crystal & space group & case & measured & method & remark & result \\
\hline
gold gallium antimonide (AuGa8Sb) & C222 & - & - & r2SCAN meta-GGA & - & computed band gap 0.0 eV \\
ordered WS1.75Se0.25 & P3m1 & under biaxial strain of +0.8% in the (0001) plane & - & PBE+D3(BJ) & without LO-TO splitting & maximum zone-center phonon frequency (no LO-TO splitting) 431 1/cm \\
calcium zirconium hafnium oxide (Ca2ZrHfO6) & Fm-3m & using the Sr2ZrHfO6 cell parameters & - & HSE06@PBE & - & computed smallest direct gap 5.254 eV \\
intermetallic ZnAu2PbSn2 & R3m & using the MgAu2PbSn2 cell parameters & - & DFT (PBEsol) & - & electronic DOS in a window of about ±0.2 eV centered on the Fermi energy 0.393 states/eV per atom \\
Sc3InGaN5 & I4mm & -0.5% uniaxial strain along [001] & - & SevenNet-0 (machine-learned potential) & - & atomic volume 11 Å^3/atom \\
Ga2AlN2P & P3m1 & +0.75% biaxial strain in the (0001) plane & - & PET-MAD-S 1.6 (machine-learned potential) & - & strain energy per atom 1.273 meV/atom; mean in-plane normal stress in the tension-positive convention 1.931 GPa \\
CaCu5-type LaNi5 & P6/mmm & +1% biaxial strain in the (0001) plane & - & DFT (PBEsol) & - & magnetic moment 0.2 Bohr magnetons per atom \\
yttrium gallium phosphide (Y2GaP3) & P-6m2 & - & - & r2SCAN meta-GGA & - & formation energy -1.0 eV/atom \\
platinum nickel silicide (PtNiSi2) & P4mm & - & - & DFT-LDA & - & lattice parameter a 3.253 Å; lattice parameter c 4.824 Å; theoretical density 10.08 g cm⁻³; avg. NN distance r_NN 2.337 Å \\
lanthanum niobium oxide (LaNbO4) & P-4m2 & - & LaNbO4 (C2/c): volume = 13.95 Å³/atom (diffraction) & DFT (PBE) & - & atomic volume 13 Å^3/atom \\
CuGaOSe & P3m1 & - & - & MACE-MPA-0 (machine-learned potential) & without LO-TO splitting & maximum zone-center phonon frequency (no LO-TO splitting) 304 1/cm \\
Mg3Zn2CdO6 & Pm & -1.6% uniaxial strain along [010] & - & r2SCAN meta-GGA & - & strain energy per atom 1.224 meV/atom; axial stress under uniaxial loading (tensile positive) -1.845 GPa \\
HfZrN2 & P-6m2 & - & - & DFT (PBE) & - & atomic volume 12 Å^3/atom \\
intermetallic InSn3 & Fm-3m & uniaxially strained by +0.8% along [111] & - & DFT (PBEsol) & doubtful & mean Fermi velocity ⟨v_F⟩ 10.59 10⁵ m/s \\
strontium lanthanum manganese oxide (Sr3LaMn2O8) & Amm2 & - & - & PBE+U & - & maximum local spin moment 3.590 μ_B \\
lanthanum scandium aluminum oxide (La2ScAl3O9) & Cmmm & using the La2YAl3O9 cell parameters & - & r2SCAN meta-GGA & - & avg. NN distance r_NN 2.013 Å; mean distance between the scandium site and the 12 closest atoms 2.608 Å \\
zinc-blende InP & F-43m & -2% uniaxial strain along [111] & unstrained InP (F-43m): electron mass = 0.077 m_e (at Γ) & PBE+D3(BJ) & - & electron effective mass m* 0.05 m₀ \\
Gd2CF2 & P-3m1 & - & - & PBEsol+U & - & maximum local spin moment 7.012 μ_B \\
SnPSe3 & P21/c & -2% uniaxial strain along [100] & unstrained SnPSe3 (P21/c): band gap = 1.73 eV (single crystal) & HSEsol & - & computed smallest direct gap 1.990 eV \\
InHF2 & P4/mmm & - & - & PET-OMAD-S (machine-learned potential) & - & atomic volume 16 Å^3/atom \\
InB4Sb5 & Cm & - & - & SevenNet-l3i5 (machine-learned potential) & - & K_0 64 GPa \\
V5B2Si T2 phase & - & - & - & WC & doubtful: it includes the strain energy of another functional's geometry & formation energy -0.7 eV/atom \\
intermetallic MnFePtNi9 & P3m1 & - & - & MACE-MPA-0 (machine-learned potential) & - & formation energy -0.1 eV/atom \\
RuIr & P-6m2 & -2.4% biaxial strain in the (0001) plane & - & DFT (PBEsol) & - & computed band gap 0.0 eV \\
Cd2SeTe & - & sheet & - & DFT (PBE) & - & workfunction 4.6 eV \\
Ti5SiN8 & F-43m & under biaxial strain of -2% in the (001) plane & - & mBJ & - & electron effective mass m* 0.42 m₀ \\
CaSeO4 & P6222 & - & - & MACE-MPA-0 (machine-learned potential) & - & K_0 58 GPa \\
BaCdSnH2 & P3m1 & - & - & DFT (PBEsol) & doubtful: differences from other cells or methods may come from unequal k-meshes, smearings or other settings & K_0 39 GPa \\
intermetallic Fe7Co & Im-3m & - & - & WC & - & magnetic moment 2.1 Bohr magnetons per atom \\
Pb2Si3C3Sn2 & R3m & - & - & DFT-LDA & - & atomic volume 18 Å^3/atom \\
GeO2 & I41/amd & - & GeO2 (tetragonal, P42/mnm): density = 6.24 g/cm³ & DFT (PBEsol) & - & theoretical density 5.508 g cm⁻³; avg. NN distance r_NN 1.878 Å; lattice parameter a 3.722 Å; lattice parameter c 9.106 Å; smallest separation between any germanium atom and another atom 1.878 Å \\
barium lead vanadium selenide (BaPbV2Se6) & P-6m2 & external pressure of 2 GPa & - & DFT (PBEsol) & - & electronic DOS in a window of about ±0.2 eV centered on the Fermi energy 0.801 states/eV per atom; spin polarisation in the vicinity of the Fermi level 73.87 %; maximum local spin moment 0.996 μ_B \\